DFT results

DFT-r2SCAN gives Hg4 S3 Se1 (#160) a mean atomic volume of 26.9 A^3/atom.

r²SCANh predicts that hexagonal InGaO3 (P63/mmc) has a mean atomic volume of 11.4 A^3/atom. As measured, it has a volume of 11.42 Å³/atom (diffraction).

DFT-r2SCAN gives Ga4 Hf1 V2 (#139) a mean atomic volume of 15.3 A^3/atom.

r²SCAN+rVV10 gives Ge1 Si2 Sr2 Zn1 (#25) a mean atomic volume of 23.3 A^3/atom.

r²SCAN+U predicts that Co1 Ni1 O12 V4 (#5) has a mean atomic volume of 13.2 A^3/atom.

r²SCAN+U predicts that BaMnGaF7 (C2/c) has a mean atomic volume of 13.3 A^3/atom. As measured, it has a volume of 13.45 Å³/atom (293 K, diffraction).

DFT-r2SCAN gives Ce2NiPtSn2 (Pmc21) a mean atomic volume of 22.6 A^3/atom.

r²SCAN+rVV10 gives Bi3 Ni2 (#167) a mean atomic volume of 21.9 A^3/atom.

DFT-r2SCAN gives C15 ScIr2 (#227) a mean atomic volume of 16.6 A^3/atom. Experiment gives it a volume of 16.53 Å³/atom (diffraction).

DFT-r2SCAN predicts that BiMg2O2(PO4) (Pnma) has a mean atomic volume of 12.3 A^3/atom. In experiments on BiMg2O2(PO4) (Pnma), the volume is 12.25 Å³/atom (diffraction).

DFT-r2SCAN gives F6 Ga1 K3 (#225) a mean atomic volume of 16.4 A^3/atom. Experimentally, it has a volume of 16.26 Å³/atom (diffraction).

DFT-r2SCAN predicts that NaLu2F7 (Cmm2) has a mean atomic volume of 16.6 A^3/atom.

DFT-r2SCAN gives Al1 Mn3 Nb2 (#194) a mean atomic volume of 14.8 A^3/atom.

r²SCAN+rVV10 gives Ba1 Li2 Sn1 Te4 (#121) a mean atomic volume of 33.2 A^3/atom.

DFT-r2SCAN gives elpasolite Cs2AgInCl6 a mean atomic volume of 29.1 A^3/atom. In the lab, it shows a volume of 28.68 Å³/atom (213 K, diffraction).

DFT-r2SCAN predicts that MgSnAsP (Cc) has a mean atomic volume of 26.3 A^3/atom.

DFT-r2SCAN gives CaLaFeTaO6 (Pc) a mean atomic volume of 12.5 A^3/atom.

DFT-HSE06 gives O9 Sr1 Ti4 (#85) a mean atomic volume of 13.9 A^3/atom.

DFT-r2SCAN gives VTc2Si (Fm-3m) a mean atomic volume of 13.2 A^3/atom.

DFT-r2SCAN predicts that Cu6 Fe2 Pb3 S12 Zn1 (#82) has a mean atomic volume of 20.7 A^3/atom.

DFT-r2SCAN gives Cd1 Si2 Y6 (#71) a mean atomic volume of 26.6 A^3/atom.

r²SCAN+U gives Mo2 O6 Sc1 (#4) a mean atomic volume of 11.6 A^3/atom.

r²SCAN+D4 gives Sb8 Te3 (#166) a mean atomic volume of 31.8 A^3/atom.

DFT-r2SCAN predicts that Al6 Hf1 Mo1 (#123) has a mean atomic volume of 15.8 A^3/atom.

DFT-r2SCAN gives EuCuTeF (P4/nmm) a mean atomic volume of 20.2 A^3/atom.

r²SCAN+U+rVV10 gives Cu1 F2 Li3 O2 (#65) a mean atomic volume of 8.5 A^3/atom.

DFT-r2SCAN predicts that C2 Ti1 V1 (#12) has a mean atomic volume of 9.5 A^3/atom.

DFT-r2SCAN gives Ce2Pt8B (Amm2) a mean atomic volume of 17.6 A^3/atom.

r²SCAN+U gives Mg1 O10 V4 (#2) a mean atomic volume of 12.6 A^3/atom.

r²SCAN+U gives Gd2 Ni2 O5 (#46) a mean atomic volume of 12.4 A^3/atom.

r²SCAN+rVV10 predicts that Bi1 La2 Te1 (#141) has a mean atomic volume of 35.0 A^3/atom.

DFT-PBEsol predicts that Heusler ScCu2In has a mean atomic volume of 15.8 A^3/atom. When it is measured, the volume is 16.09 Å³/atom (diffraction).